First-principles data

formula & symmetry & case & theory & remark & volume per atom [Å³ per atom] & observed \\
\hline
Mn2Fe3Co3 intermetallic & No. 25 & - & GGA-PBEsol & doubtful & 10.1 & - \\
alpha-SnO & No. 129 & -0.8% biaxial strain parallel to (001) & PBE+D3(BJ) & - & 17.3 & unstrained SnO (P4/nmm): volume 17.46 Å³/atom (diffraction) \\
zirconium niobium nitride (Zr2NbN3) & No. 164 & - & SevenNet-0 (machine-learned potential) & - & 11.9 & - \\
ZrWSn2Se4S4 & C2/m & - & MACE-MPA-0 (machine-learned potential) & - & 25.2 & - \\